Calculated properties

Measurements on HfO2 (phase not stated) find a smallest direct gap of 5.9 eV.
Task: estimate the optB86b-vdW result for o-hafnium oxide in Pca21, No. 29.
Answer: theoretical smallest direct gap 4.602 eV

Task: estimate the PBE result for L12 scandium trialuminide in Pm-3m, No. 221.
Answer: volume 17.3 Å³/atom

Experimentally, unstrained BiTaO4 (P-1) has a band gap of 2.77 eV (powder, UV-visible diffuse reflectance).
Task: estimate the PBE0@PBE result for tetragonal BiTaO4 (bismuth tantalate) in I41/amd, No. 141 (-3% [001] uniaxial strain).
Answer: theoretical band gap 4.69 eV

Task: estimate the PBE result for cubic ordered Ta0.5Nb0.5Co2 in F-43m, No. 216 (remark: doubtful).
Answer: net magnetic moment 0.00 μB/atom

Task: estimate the PET-OMAD-S (machine-learned potential) result for tetragonal ordered TlCl0.5Br0.5 in P4/mmm, No. 123.
Answer: volume 33.5 Å³/atom

Task: estimate the LDA result for monoclinic MoW2Si4Ge2 in C2, No. 5 (-1.2% biaxial strain parallel to (001)).
Answer: volume 13.5 Å³/atom

Q: What does SevenNet-l3i5 (machine-learned potential) give for tetragonal Pd2MnBa in P4/mmm, No. 123?
A: The formation energy is -0.20 eV/atom.

Task: estimate the PBEsol result for CoPdO2 delafossite (-1.5% [1-100] uniaxial strain).
Answer: volume 10.0 Å³/atom

Q: What does LDA give for orthorhombic MoWP2I2 in Pmc21, No. 26 (+2% [001] uniaxial strain, lateral dimensions fixed)?
A: The density of states within about 0.4 eV of the Fermi level is 0.596 states/eV per atom.

When Ga0.5Al1.5O3 (alloy, R-3c) is measured, the band gap is 7.88 eV (film, XPS energy-loss onset).
Q: What does LDA give for monoclinic ordered Ga0.5Al1.5O3 in Cm, No. 8 (-1% biaxial strain parallel to (100))?
A: The theoretical band gap is 3.57 eV.

Task: estimate the PBE+U result for tetragonal VLi2OF3 in P41, No. 76.
Answer: net magnetic moment 0.29 μB/atom

Q: What does rigid-ion Morse (force field) give for orthorhombic Zr2BaSrO6 in Amm2, No. 38 (remark: doubtful)?
A: The lowest optical phonon at the zone centre (negative if imaginary) is 75.83 cm⁻¹.

Q: What does MACE-MPA-0 (machine-learned potential) give for orthorhombic NiCoPtSi6 in Imm2, No. 44?
A: The bulk modulus is 154 GPa.

Q: What does PW91 give for cubic InCa in Pm-3m, No. 221 (+1% [111] uniaxial strain)?
A: The volume is 29.4 Å³/atom.

Task: estimate the rigid-ion Morse (force field) result for orthorhombic SnGeSi2O8 in Cmm2, No. 35 (-1% biaxial strain parallel to (001)).
Answer: volume 9.3 Å³/atom

Q: What does rSCAN give for PbSnO3 in C2/m (remark: doubtful: it includes the strain energy of another functional's geometry)?
A: The formation energy is -1.60 eV/atom.

Task: estimate the PBEsol result for tetragonal AlCuNiRu in P4mm, No. 99.
Answer: lowest optical phonon at the zone centre (negative if imaginary) 173.0 cm⁻¹

Q: What does PBE0@PBE give for tetragonal Hf2SrPbO6 in P4/mmm, No. 123?
A: The theoretical band gap is 5.33 eV.

Task: estimate the r2SCAN result for a 2D form of PtZrS2Se2 (+3% uniaxial strain along the shortest lattice vector) (remark: doubtful).
Answer: electron affinity 5.32 eV

Q: What does PBEsol give for tetragonal Bi2Cd in I4122, No. 98 (remark: doubtful)?
A: The density of states within about 0.2 eV of the Fermi level is 0.140 states/eV per atom.

Task: estimate the PBE0 result for rhombohedral Ge3Si11 in R3m, No. 160 (-1% [0001] uniaxial strain).
Answer: theoretical band gap 1.58 eV

Q: What does PBEsol give for NaCl (sodium chloride) (+2% [001] uniaxial strain, lateral dimensions fixed)?
A: The energy relative to the unstrained cell is 0.933 meV/atom and the uniaxial stress, positive in tension is 0.995 GPa.

Q: What does GFN1-xTB (tight binding) give for trigonal PbSi3C2Ge2 in P3m1, No. 156?
A: The density of states within about 0.2 eV of the Fermi level is 0.089 states/eV per atom, the shear modulus (Hill average) is 39.18 GPa, the Young's modulus (Hill average) is 103.3 GPa, the elastic constant C11 is 144.5 GPa, the elastic constant C12 is 71.36 GPa and the elastic constant C13 is 55.20 GPa.

Q: What does PET-OMat-S (machine-learned potential) give for monoclinic V3Ti3C2N4 in C2/m, No. 12 (remark: without LO-TO splitting)?
A: The highest zone-center phonon frequency is 681 cm-1.